Q: What does GW (G0W0 from PBEsol) give for thallium scandium sulfide (TlScS₂) in P6₃/mmc (+2% biaxial strain in the (0001) plane, other dimensions held)?
A: The calculated electronic band gap is 1.50 eV.
Measurements on unstrained TlScS2 (P63/mmc) find a band gap of 1.51 eV (optical).